Formula & Space group & Case & Method & Remark & Result & experimental value \\
\hline
AlLaSrGeO6 & P42/mmc, no. 131 & - & r2SCAN meta-GGA & - & density 6.38 g cm⁻³; ΔE vs. competing phases 20 meV per atom; atomization energy per atom 6.06 eV/atom & - \\
beta-Ga2Se3 & Cc & - & r2SCAN meta-GGA & - & calculated band gap 1.62 eV & band gap 1.96 eV (β, 300 K, indirect, electroabsorption) \\
Pt2B & P-3m1 & - & r2SCAN+D4 & - & V/N 13.1 Å3/atom & - \\
Lu2OF4 & Pmc21, no. 26 & - & r2SCAN meta-GGA & - & magnetic moment per atom 0.00 Bohr magnetons per atom & - \\
La4Be63Si4 & P-6 & - & r2SCAN meta-GGA & - & magnetic moment per atom 0.00 Bohr magnetons per atom & - \\
In6IrBa & P4/mmm, no. 123 & neutral barium vacancy (VBa), Ba-rich chemical potentials & r2SCAN meta-GGA & - & formation energy 3.02 eV & - \\
Cr6C5 & C2/m, no. 12 & - & r2SCAN meta-GGA & - & calculated band gap 0.00 eV & - \\
Lu2SrS4 & Pnma, no. 62 & - & r2SCAN+rVV10 & - & V/N 23.1 Å3/atom & - \\
Sr2GeNbO6 & Fm-3m, no. 225 & spin-paired calculation & r2SCAN meta-GGA & - & E_form -2.71 eV/atom & - \\
kesterite-type CZGSe & - & - & HSE06 hybrid DFT & - & calculated minimum vertical gap between the valence and conduction bands 1.09 eV; calculated Eg^SOC 1.02 eV & band gap 1.38 eV (powder, diffuse reflectance) \\
Al2GaP3 & Cmc21, no. 36 & - & r2SCAN meta-GGA & - & magnetic moment per atom 0.00 Bohr magnetons per atom & - \\
mercury titanate & R3c, no. 161 & - & HSE06 hybrid DFT & - & magnetic moment per atom 0.00 Bohr magnetons per atom & - \\
orthorhombic copper germanide & - & - & OFR2 & - & magnetic moment per atom 0.00 Bohr magnetons per atom & - \\
scheelite calcium tungsten oxide & - & - & r2SCAN meta-GGA & - & average surface energy γ_avg of the Wulff particle 0.67 J/m²; relative area of the most exposed facet family in the Wulff construction 39 %; equilibrium crystal shape (ECS) flatness 1.17; Wulff shape elongation 1; Wadell sphericity of the Wulff polyhedron 0.94; E_form (5 nm NP) -2.806 eV/atom & - \\
IrReSi2 & P21, no. 4 & (011) surface & r2SCAN meta-GGA & - & surface energy 1.94 J/m² & - \\
Ga4GeSb2Te & I-42m, no. 121 & - & r2SCAN+rVV10 & - & bulk modulus B 55 GPa & - \\
Al16CuLi15O32 & P3m1, no. 156 & - & HSE06 hybrid DFT & - & calculated band gap 5.42 eV & - \\
Sn8Zn16O31Se & Cm, no. 8 & - & r2SCANh & - & density 6.48 g cm⁻³ & - \\
Al2Cu3Ca & Cmmm, no. 65 & (110) surface & RPBE & - & ΔE_ads of undissociated N2 at the RPBE level -0.14 eV & - \\
ordered Ba0.5Sr0.5F2 & P4/mmm, no. 123 & (101) surface & r2SCAN meta-GGA & - & surface energy 0.37 J/m² & - \\
MoV2O8 & Cmm2, no. 35 & - & HSE06 hybrid DFT & - & calculated band gap 2.12 eV & - \\
gadolinium monoxide & P-3m1, no. 164 & - & r2SCAN+rVV10 & - & density 8.20 g cm⁻³; ΔE vs. competing phases 39 meV per atom; atomization energy per atom 6.67 eV/atom; total density of states (TDOS) at EF 0.13 per eV per atom & - \\
In4HgTe3 & P2/c, no. 13 & (10-1) surface & RPBE & relaxed again to a volume 15% larger than its try's & RPBE adsorption energy of O 0.98 eV; RPBE adsorption energy of CO -0.02 eV; relative adsorption energy Ead(O) − Ead(CO) at the RPBE level 1.01 eV & - \\
wurtzite AlN & P63mc & interstitial Co & the study of a defect (r2SCAN, against HSE06's band edges) & - & defect formation energy for a midgap Fermi level, minimized over the allowed atomic chemical potentials 5.07 eV; Co_i formation energy (EF at midgap, elemental Co reference) 5.07 eV & - \\
Ti4Ga2C3 & P-3m1 & - & r2SCAN meta-GGA & - & density 5.37 g cm⁻³; ΔE vs. competing phases 48 meV per atom; atomization energy per atom 6.04 eV/atom; total density of states (TDOS) at EF 0.46 per eV per atom & - \\
NiBeF6 & R-3, no. 148 & - & HSEsol & - & calculated minimum vertical gap between the valence and conduction bands 3.81 eV; density 4.16 g cm⁻³; ΔE vs. competing phases 126 meV per atom & - \\
Cd2Ca2P2Se & R-3m, no. 166 & - & r2SCAN meta-GGA & - & modulus of rigidity (G) 37 GPa; E 92 GPa & - \\
Ca2Au9Zn2Sn & C222 & neutral Ca vacancy & r2SCAN meta-GGA & - & change in total cell magnetization due to one vacancy 0.00 Bohr magnetons & - \\
Bi2Mg5Te2 & P-3m1, no. 164 & - & r2SCAN+rVV10 & - & calculated band gap 1.06 eV & - \\
Al2TeO6 & Pbcn, no. 60 & - & r2SCAN meta-GGA & - & bulk modulus B 229 GPa & - \\
Sr3PdO4 & Pmm2 & - & HSE06 hybrid DFT & - & calculated band gap 1.92 eV & - \\
Mg10Hg2B18O39 & P3m1 & - & r2SCAN+U, scaled to measurement & - & Eem(Mn²⁺) from r²SCAN+U 2.34 eV & - \\